SnTi2Ca3O9 in Pm, using the Pb3Ti2SnO9 cell parameters; GGA-PBE; theoretical band gap Eg 2.51 eV
InPS4 in I-4; GW (G₀W₀@PBE); theoretical band gap Eg 3.58 eV; vs observed: band gap = 3.44 eV
Al6Te7 in P2_1/m; GGA-PBEsol; theoretical band gap Eg 0.00 eV
InAlSbAs in Pmm2; GGA-PBE (remark: doubtful: the gap is so narrow that the bands may be crossed or inverted); theoretical band gap Eg 0.04 eV
AgCuTl2S4 in I-4, on the lattice of AgCuIn2S4; r²SCAN; theoretical band gap Eg 0.00 eV
Al2Ni9Nb in P4/mmm, +1.5% strain along [100], no Poisson relaxation; PW91; theoretical band gap Eg 0.00 eV
OsK2Cl5Br in I4mm, under biaxial strain of +1.5% in the (001) plane; GGA-PBE; theoretical band gap Eg 0.00 eV
AgCs2SbI6 in P4/mmm, under biaxial strain of +2.4% in the (100) plane; WC; theoretical band gap Eg 0.00 eV
Zn5MgO6 in C222; GGA-PBEsol; theoretical band gap Eg 1.01 eV
ZrAl2MgO6 in R32; SCAN; theoretical band gap Eg 4.36 eV
NaI in Fm-3m; WC; theoretical band gap Eg 3.62 eV; vs observed: band gap = 5.9 eV
TiWTe4 in Cm; DFT-LDA; theoretical band gap Eg 0.00 eV
antifluorite Mg2C, uniaxial [001] strain of -3.6%; r²SCAN+D4; theoretical band gap Eg 0.93 eV
Al4AsP3 in P-43m, +1.5% biaxial strain in the (111) plane; GLLB-SC; theoretical band gap Eg 2.22 eV
Pb2TeS in R-3m; revPBE; theoretical band gap Eg 0.58 eV
ordered W0.75Mo0.25O3 in Amm2; PBE0@PBE; theoretical band gap Eg 2.60 eV
Al3GaIn2Sb3As3 in Cm; r²SCAN; theoretical band gap Eg 0.23 eV
ordered Hf0.5Zr0.5O2 in I4_1/a; DFT-LDA; theoretical band gap Eg 4.23 eV
GaCu2ScO4 in P-3m1, at 12 gigapascals; r²SCAN0; theoretical band gap Eg 3.91 eV
LaH2 in Fm-3m, using the LuH2 cell parameters; optB88-vdW; theoretical band gap Eg 0.00 eV
Sc3Ga5BAl3N12 in P31m, -3% biaxial strain in the (10-10) plane, other dimensions held; GGA-PBEsol; theoretical band gap Eg 2.37 eV
Ge2HfSnO6 in P4/mmm; DFT-LDA; theoretical band gap Eg 1.37 eV
SrSi2 in P4132, -4.5% biaxial strain in the (111) plane; optB88-vdW; theoretical band gap Eg 0.00 eV; vs observed: unstrained SrSi2 (P4332): band gap = 0.04 eV (polycrystal, electrical transport)
BiLiO3 in R-3; revTPSS; theoretical band gap Eg 1.28 eV; vs observed: BiLiO3 (Pccn): optical gap = 1.7 eV (diffuse reflectance)